Simulation summary

With HSEsol+SOC, we obtain for CaHfPb2O6 (space group F-43m) an onset of strong absorption (10 per μm) of 4.728 eV, a reflectance at 589 nm of 14.76 %, a refractive index at 589 nm of 2.248, an extinction coefficient at 589 nm of 0.000, a refractive index at 193 nm of 2.055 and an extinction coefficient at 193 nm of 1.164.

With PBEsol, we obtain for BaV2HfO6 (space group P4/mmm) a volume of 11.2 Å³ per atom.

Calculations on Ga2STe2 (space group Imm2) (-0.75% isotropic strain within the (100) plane) with r²SCAN yield a computed smallest direct gap of 1.937 eV.

With LDA, we obtain for Y3TiN (space group Pm-3m) (remark: doubtful) a volume of 21.0 Å³ per atom.

With LDA, we obtain for Cs2AgCoCl6 (space group P-3m1) a volume of 25.0 Å³ per atom.

With MACE-MPA-0 (machine-learned potential), we obtain for Y2SbTe (space group P4/mmm) a volume of 29.6 Å³ per atom.

Calculations on YLu3Cu4C4 (space group Cmmm) with GAM (remark: doubtful: it includes the strain energy of another functional's geometry) yield an energy relative to the I-42m order of 0.166 meV/atom.

Calculations on In2SeS (space group Cm) with PET-OMat-S+D3(BJ) (machine-learned potential) (remark: doubtful: it relaxed to a cell whose proportions differ from the given one's by over 8%) yield a bulk modulus of 35 GPa.

With BEEF-vdW, we obtain for CuBiS2 (space group I-42d) (in the CuInS2 lattice) a computed band gap of 0.18 eV. In the lab, unstrained CuBiS2 (Pnma) shows a band gap of 1.65 eV.

Calculations on CaTi2In4 (space group I4/mmm) with PET-OMat-S (machine-learned potential) yield an elastic constant C44 of 33.58 GPa, a Poisson's ratio (Hill average) of 0.282, a longitudinal speed of sound in a polycrystal of 4.026 km/s, a transverse speed of sound in a polycrystal of 2.217 km/s and an elastic Debye temperature of 260.5 K.

Calculations on Nb3Au (space group Pm-3n) with WC yield a computed band gap of 0.00 eV. Experiment gives Nb3Au (Pm-3n) a band gap of 0 eV (A15, a metal, no gap).

With EAM (force field), we obtain for AlCo3 (space group R-3m) a volume of 12.3 Å³ per atom.

With r²SCAN, we obtain for Ba3Pd2Ag2 (space group Immm) a density of states within about 0.2 eV of the Fermi level of 0.465 states/eV per atom.

Calculations on Sr10N4SeS3 (space group P1) (-3% isotropic strain within the (010) plane) with MS0 yield a mean electron effective mass of 0.34 electron masses.

With HSE06+D3, we obtain for C2N2Te2 (space group P2_12_12_1) (under 4 GPa) a volume of 20.0 Å³ per atom.

Calculations on NbRu3O8 (space group C2/m) with SevenNet-l3i5 (machine-learned potential) yield a volume of 11.2 Å³ per atom.

With r²SCAN+D3(BJ), we obtain for C10Br22 (space group P-1) (remark: doubtful: the cells may differ in a second way, such as a distortion that only some of them made, so their differences needn't come from the stated change) a shear modulus (Hill average) of 5.16 GPa and a Young's modulus (Hill average) of 13.38 GPa.

With PBEsol, we obtain for Cs2Rh2NiS4 (space group Cmme) (remark: doubtful: the gap is so narrow that the bands may be inverted) a hole mass (harmonic mean over directions) of 1.077 m_e.

Calculations on Y3Li4Ge4 (space group Immm) (in the Y3Cu4Ge4 lattice) with MS-PBEl yield a density of states within about 0.4 eV of the Fermi level of 0.225 states/eV per atom.

With r²SCAN, we obtain for Mg3LuTi2N3O3 (space group C2/m) a density of states within about 0.4 eV of the Fermi level of 0.297 states/eV per atom, a shear modulus (Hill average) of 145.8 GPa, a Young's modulus (Hill average) of 351.2 GPa, a Poisson's ratio (Hill average) of 0.204, a longitudinal speed of sound in a polycrystal of 8.191 km/s and a transverse speed of sound in a polycrystal of 4.993 km/s.

With PBEsol, we obtain for In2NbSbO8 (space group P2) a formation energy of -1.95 eV per atom.

Calculations on PdCo2Pt5Ni2 (space group P2/m) with LDA yield a density of states within about 0.2 eV of the Fermi level of 1.307 states/eV per atom, a spin polarisation near the Fermi level of -42.58 % and a largest spin moment on one atom of 1.833 μB.

Calculations on BC8 elemental silicon (under uniaxial strain of -3% in the [110] direction) with LC-ωPBE yield a volume of 17.4 Å³ per atom. In the lab, unstrained Si (Ia-3) shows a volume of 18.26 Å³/atom (diffraction).

Calculations on CsRuO3 (space group P21/c) with HSE06 (remark: not the ground state; doubtful) yield a largest spin moment on one atom of 0.652 μB.